1. KLuS<sub>2</sub> [P6<sub>3</sub>/mmc, No. 194]: CHGNet 0.3.0 (machine-learned potential) elastic constant C44 16.98 GPa, Poisson's ratio (Hill average) 0.321, longitudinal speed of sound in a polycrystal 3.652 km/s, transverse speed of sound in a polycrystal 1.877 km/s, elastic Debye temperature 213.4 K
2. BN [P-6m2, No. 187], +2% strain applied along the [1-100] axis: DD-r²SCANH computed smallest direct gap 6.798 eV [observed: BN (hexagonal (layered), P63/mmc): smallest direct gap 6.42 eV (film, 300 K, photocurrent excitation spectroscopy)]
3. Ba<sub>2</sub>ZrSnO<sub>6</sub> [P4/mmm, No. 123]: DFT (PBEsol) bulk modulus 158 GPa
4. Zr<sub>8</sub>Ru<sub>3</sub>Pd [P4/mmm, No. 123]: DFT (PBEsol) lowest optical phonon at the zone centre (negative if imaginary) 42.51 cm⁻¹
5. BaCaY<sub>2</sub>O<sub>8</sub> [Cm, No. 8]: r2SCAN meta-GGA density 4.529 g/cm³, mean distance to the nearest neighbour 1.957 Å, lattice constant a 14.69 Å, lattice constant b 3.784 Å, lattice constant c 6.919 Å, β of the conventional cell 112.8 °
6. Ti<sub>6</sub>Al<sub>2</sub>O [P-3m1, No. 164]: MACE-MPA-0 (machine-learned potential) (remark: doubtful: the cell is unstable against strain in DFT) bulk modulus 155 GPa
7. Ti<sub>3</sub>Co<sub>5</sub>Al<sub>2</sub> [P4/mmm, No. 123], biaxial ε<sub>∥</sub> = +1.2%, (001) plane: WC density of states within about 0.2 eV of the Fermi level 0.762 states/eV per atom, spin polarisation near the Fermi level 18.77 %, largest spin moment on one atom 0.876 μB
8. B20 MnSi [P213]: DFT (PBEsol) net magnetic moment 0.5 μB per atom [observed: saturation moment per atom 0.2 μB (magnetization measurement)]
9. Y<sub>2</sub>AuPt<sub>3</sub> [P4mm, No. 99]: HSE06 hybrid DFT computed band gap 0.0 eV
10. RePd<sub>5</sub> [Cmmm, No. 65], biaxial ε<sub>∥</sub> = +2.4%, (001) plane: r2SCAN meta-GGA lattice constant a 3.992 Å, lattice constant b 11.95 Å, lattice constant c 3.783 Å, density 13.22 g/cm³, mean distance to the nearest neighbour 2.691 Å, shortest distance from Pd to its first shell of neighbours 2.680 Å
11. Ti<sub>6</sub>MoFe [I4/mmm, No. 139], +0.75% strain applied along the [001] axis: r2SCAN meta-GGA density of states within about 0.2 eV of the Fermi level 1.213 states/eV per atom, energy relative to the unstrained cell 0.210 meV/atom, uniaxial stress, positive in tension 1.066 GPa
12. Ba<sub>2</sub>MgAgAl<sub>4</sub> [C2/m, No. 12], under uniaxial strain of +1.6% in the [010] direction, other dimensions fixed: r²SCAN+SOC density of states within about 0.2 eV of the Fermi level 0.599 states/eV per atom